Calculated properties

CdAs2 (I4122), +1.6% uniaxial strain along [001], other dimensions held
functional: DFT (LDA)
remark: without LO-TO splitting
highest phonon wavenumber at q = 0 (without LO–TO splitting): 254 1/cm

ordered In1.5Al0.5S3 (Cm, no. 8)
functional: rVV10
remark: without LO-TO splitting
highest phonon wavenumber at q = 0 (without LO–TO splitting): 509 1/cm

ordered Sn0.5Ge1.5C (P3m1, no. 156), at 5 GPa
functional: PET-MAD-S 1.6 (machine-learned potential)
remark: without LO-TO splitting
highest phonon wavenumber at q = 0 (without LO–TO splitting): 707 1/cm

Na3CrH6 (R-3, no. 148)
functional: DFT-HSE06
remark: without LO-TO splitting
highest phonon wavenumber at q = 0 (without LO–TO splitting): 1662 1/cm

Y2AgGa (P4/mmm, no. 123)
functional: MACE-MPA-0 (machine-learned potential)
remark: without LO-TO splitting
highest phonon wavenumber at q = 0 (without LO–TO splitting): 142 1/cm

ZnS (P3m1, no. 156), +1.8% shear strain between [0001] and [1-100]
functional: DFT-r2SCAN
remark: without LO-TO splitting
highest phonon wavenumber at q = 0 (without LO–TO splitting): 342 1/cm
lab value: unstrained ZnS (F-43m): highest zone-centre phonon 278 cm⁻¹ (at 16 K, by Raman scattering)

K2TlVSe4 (I-42m), +1% uniaxial strain along [001]
functional: DFT-PBEsol
remark: without LO-TO splitting
highest phonon wavenumber at q = 0 (without LO–TO splitting): 372 1/cm

PdAu5 (Cmmm)
functional: DFT-r2SCAN
remark: without LO-TO splitting
highest phonon wavenumber at q = 0 (without LO–TO splitting): 158 1/cm

TlPbGaF6 (P3, no. 143)
functional: PET-MAD-S 1.6 (machine-learned potential)
remark: without LO-TO splitting
highest phonon wavenumber at q = 0 (without LO–TO splitting): 516 1/cm

Zr2MoAu (Fm-3m, no. 225)
functional: HISS
remark: without LO-TO splitting
highest phonon wavenumber at q = 0 (without LO–TO splitting): 196 1/cm

Mn2Fe2PdPt (P2/m, no. 10)
functional: DFT-HSE06
remark: not the ground state; without LO-TO splitting
highest phonon wavenumber at q = 0 (without LO–TO splitting): 263 1/cm

HfMo5 (P4/mmm, no. 123)
functional: BEEF-vdW
remark: without LO-TO splitting
highest phonon wavenumber at q = 0 (without LO–TO splitting): 262 1/cm

LaAgOSe (P4/nmm, no. 129), +2% uniaxial strain along [001]
functional: DFT-r2SCAN
remark: without LO-TO splitting
highest phonon wavenumber at q = 0 (without LO–TO splitting): 439 1/cm

Nb2Pd (P4/nmm)
functional: DFT-r2SCAN
remark: without LO-TO splitting
highest phonon wavenumber at q = 0 (without LO–TO splitting): 241 1/cm

Ag3BiS4 (I-42m)
functional: BEEF-vdW
remark: without LO-TO splitting
highest phonon wavenumber at q = 0 (without LO–TO splitting): 238 1/cm

fluorite-type PtSn2, +2% biaxial strain in the (111) plane, other dimensions held
functional: DFT-HSE06
remark: without LO-TO splitting
highest phonon wavenumber at q = 0 (without LO–TO splitting): 137 1/cm